Simulation summary

HISS gives WIrTiAl in F-43m an elastic constant C44 of 133.0 GPa, a largest spin moment on one atom of 1.534 μB, a Poisson's ratio (Hill average) of 0.287, a longitudinal speed of sound in a polycrystal of 5.555 km/s, a transverse speed of sound in a polycrystal of 3.036 km/s and an elastic Debye temperature of 410.5 K.
DFT (PBEsol) predicts that Zn₄Cd₂Se₃Te₃ in P3m1, #156 has an elastic constant C44 of 17.80 GPa, a Poisson's ratio (Hill average) of 0.326, a longitudinal speed of sound in a polycrystal of 3.725 km/s, a transverse speed of sound in a polycrystal of 1.891 km/s and an elastic Debye temperature of 210.4 K.
MACE-MPA-0 (machine-learned potential) gives SrGaBS4 in P4/nbm an elastic constant C44 of 19.19 GPa, a Poisson's ratio (Hill average) of 0.265, a longitudinal speed of sound in a polycrystal of 4.730 km/s, a transverse speed of sound in a polycrystal of 2.673 km/s and an elastic Debye temperature of 313.4 K.
PET-OMAD-S (machine-learned potential) gives Sn₂AgPd₂ in P-3m1, #164 an elastic constant C44 of 29.95 GPa, a Poisson's ratio (Hill average) of 0.392, a longitudinal speed of sound in a polycrystal of 3.762 km/s, a transverse speed of sound in a polycrystal of 1.588 km/s and an elastic Debye temperature of 199.6 K.
DFT (PBEsol) gives PbSnAlNaO₆ in R3, #146 an elastic constant C44 of 67.43 GPa, a highest zone-centre vibration of the computed cell of 656.5 cm⁻¹, an energy of mixing from NaAlPb2O6 and NaAlSn2O6 in the R3 structure of -7.372 meV/atom, a Poisson's ratio (Hill average) of 0.271, a longitudinal speed of sound in a polycrystal of 5.801 km/s and a transverse speed of sound in a polycrystal of 3.252 km/s.
PET-OMat-S (machine-learned potential) gives Al₃In₂As₃P₂ in R3m, #160 an elastic constant C44 of 31.60 GPa, a Poisson's ratio (Hill average) of 0.265, a Vickers hardness (empirical estimate) of 5.391 GPa, a longitudinal speed of sound in a polycrystal of 5.263 km/s, a transverse speed of sound in a polycrystal of 2.978 km/s and an elastic Debye temperature of 338.9 K.
SevenNet-0 (machine-learned potential) predicts that AlSr₂BaO in P4/mmm, #123 has an elastic constant C44 of 18.43 GPa, a Poisson's ratio (Hill average) of 0.280, a longitudinal speed of sound in a polycrystal of 3.981 km/s, a transverse speed of sound in a polycrystal of 2.201 km/s and an elastic Debye temperature of 234.8 K.
rVV10 gives Bi₄S₄I₃Cl in P3m1, #156 an elastic constant C44 of 8.35 GPa, a highest zone-centre vibration of the computed cell of 233.3 cm⁻¹, an energy of mixing from BiSCl and BiSI in the P3m1 structure of 4.695 meV/atom and a Poisson's ratio (Hill average) of 0.291.
SevenNet-0 (machine-learned potential) gives Cu₂NiLa in R-3m, #166 an elastic constant C44 of 20.30 GPa, a Poisson's ratio (Hill average) of 0.361, a longitudinal speed of sound in a polycrystal of 4.061 km/s, a transverse speed of sound in a polycrystal of 1.893 km/s and an elastic Debye temperature of 241.4 K.
MACE-MPA-0 (machine-learned potential) predicts that InLuS₂ in P6₃/mmc, #194 has an elastic constant C44 of 21.30 GPa, a Poisson's ratio (Hill average) of 0.231, a longitudinal speed of sound in a polycrystal of 3.487 km/s, a transverse speed of sound in a polycrystal of 2.064 km/s and an elastic Debye temperature of 233.2 K.
SevenNet-l3i5 (machine-learned potential) gives KB2SbO6 in R-3 an elastic constant C44 of 18.21 GPa, a Poisson's ratio (Hill average) of 0.248, a longitudinal speed of sound in a polycrystal of 5.345 km/s, a transverse speed of sound in a polycrystal of 3.095 km/s and an elastic Debye temperature of 434.5 K.
MACE-MPA-0 (machine-learned potential) predicts that BiLaBa₂O₆ in R-3, #148 (remark: doubtful: the cell is unstable against strain in DFT) has an elastic constant C44 of 38.41 GPa, a Poisson's ratio (Hill average) of 0.331, a longitudinal speed of sound in a polycrystal of 4.796 km/s, a transverse speed of sound in a polycrystal of 2.409 km/s and an elastic Debye temperature of 309.2 K.
PET-MAD-S 1.6 (machine-learned potential) predicts that GaLiMg₂S₄ in I-42m, #121 has an elastic constant C44 of 31.71 GPa, a Poisson's ratio (Hill average) of 0.319, a longitudinal speed of sound in a polycrystal of 5.668 km/s, a transverse speed of sound in a polycrystal of 2.920 km/s and an elastic Debye temperature of 350.3 K.
HSE06 hybrid DFT gives KNS₃ in R3m, #160 an elastic constant C44 of -1.85 GPa.
PET-OMAD-S (machine-learned potential) predicts that δ′-niobium nitride (pressure: 5 GPa) has an elastic constant C44 of 200.6 GPa, a Poisson's ratio (Hill average) of 0.261, a longitudinal speed of sound in a polycrystal of 8.016 km/s, a transverse speed of sound in a polycrystal of 4.558 km/s and an elastic Debye temperature of 693.8 K. Experiment gives NbN (hexagonal epsilon-NbN, P63/mmc) at ambient pressure a Poisson's ratio of 0.272 (ceramic, 300 K, ultrasonic interferometry), a longitudinal speed of sound of 8.77 km/s (ceramic, 300 K, ultrasonic interferometry) and a transverse speed of sound of 4.91 km/s (ceramic, 300 K, ultrasonic interferometry). Experiment gives NbN (phase not stated) at ambient pressure a Debye temperature of 309 K.
MACE-MPA-0 (machine-learned potential) predicts that RuTiGe in P-62m, #189 (remark: doubtful: it relaxed to a cell whose proportions differ from the given one's by over 8%) has an elastic constant C44 of 80.14 GPa, a Poisson's ratio (Hill average) of 0.353, a longitudinal speed of sound in a polycrystal of 5.673 km/s, a transverse speed of sound in a polycrystal of 2.705 km/s and an elastic Debye temperature of 366.6 K.
DFT (PBEsol) gives Fe in Fm-3m (remark: doubtful) an elastic constant C44 of 277.7 GPa, a Poisson's ratio (Hill average) of 0.246, a longitudinal speed of sound in a polycrystal of 7.868 km/s, a transverse speed of sound in a polycrystal of 4.567 km/s and an elastic Debye temperature of 703.5 K. As measured, Fe (Im-3m) has a Poisson's ratio of 0.293 (293 K, soft), a longitudinal speed of sound of 5.9 km/s (isotropic material), a transverse speed of sound of 3220 m/s, or 3.22 km/s and a Debye temperature of 460 K (298 K, calorimetric, from heat capacity).
rev-vdW-DF2 predicts that SnInPSe in P3m1 has an elastic constant C44 of 18.32 GPa and a Poisson's ratio (Hill average) of 0.241.
MACE-MPA-0 (machine-learned potential) gives GaZrSc₂N in P4/mmm, #123 an elastic constant C44 of 85.57 GPa, a Poisson's ratio (Hill average) of 0.215, a longitudinal speed of sound in a polycrystal of 6.662 km/s, a transverse speed of sound in a polycrystal of 4.012 km/s and an elastic Debye temperature of 514.2 K.
PET-OMat-S (machine-learned potential) gives NiScMg in I4mm, #107 an elastic constant C44 of 42.51 GPa, a Poisson's ratio (Hill average) of 0.292, a longitudinal speed of sound in a polycrystal of 5.027 km/s, a transverse speed of sound in a polycrystal of 2.725 km/s and an elastic Debye temperature of 345.8 K.
PET-MAD-S 1.6 (machine-learned potential) gives ZnCaCl₄ in I4₁/a, #88 an elastic constant C44 of 12.90 GPa, a highest zone-centre vibration of the computed cell of 298.8 cm⁻¹, a Poisson's ratio (Hill average) of 0.332, a longitudinal speed of sound in a polycrystal of 4.687 km/s, a transverse speed of sound in a polycrystal of 2.353 km/s and an elastic Debye temperature of 274.9 K.
PET-OMat-S (machine-learned potential) predicts that SrTiN2 in I-42d has an elastic constant C44 of 52.07 GPa, a highest zone-centre vibration of the computed cell of 793.6 cm⁻¹, a Poisson's ratio (Hill average) of 0.347, a longitudinal speed of sound in a polycrystal of 5.734 km/s, a transverse speed of sound in a polycrystal of 2.772 km/s and an elastic Debye temperature of 367.9 K.
PET-OMat-S (machine-learned potential) predicts that Au₂Sr₂GeSi in P4mm, #99 has an elastic constant C44 of 24.44 GPa, a Poisson's ratio (Hill average) of 0.289, a longitudinal speed of sound in a polycrystal of 3.102 km/s, a transverse speed of sound in a polycrystal of 1.690 km/s and an elastic Debye temperature of 191.7 K.
MACE-MPA-0 (machine-learned potential) gives CuSrGe₃ in I4mm, #107 an elastic constant C44 of 20.94 GPa, a Poisson's ratio (Hill average) of 0.350, a longitudinal speed of sound in a polycrystal of 3.615 km/s, a transverse speed of sound in a polycrystal of 1.735 km/s and an elastic Debye temperature of 211.3 K.